{"formula": "InSe", "sg": "P6₃/mmc, no. 194", "xc": "HSE03", "theoretical bandgap energy [eV]": 0.00, "experiment": "InSe (phase not stated): band gap 1.19 eV (single crystal, 293 K)"}
{"formula": "alpha-Li₂O", "case": "(111) in-plane biaxial strain of +2%", "xc": "HSE06@PBE", "theoretical bandgap energy [eV]": 6.57, "experiment": "unstrained Li2O (Fm-3m): optical gap 6.6 eV (optical absorption)"}
{"formula": "Hf₂TiS₃Se₃", "sg": "P3m1, no. 156", "case": "(0001) in-plane biaxial strain of -2.4%", "xc": "GGA-PBE", "theoretical bandgap energy [eV]": 0.00}
{"formula": "InLi₃O₂", "sg": "Cmme, no. 67", "xc": "DFT-LDA", "remark": "doubtful: it relaxed to a cell whose proportions differ from the given one's by over 8%", "theoretical bandgap energy [eV]": 0.00}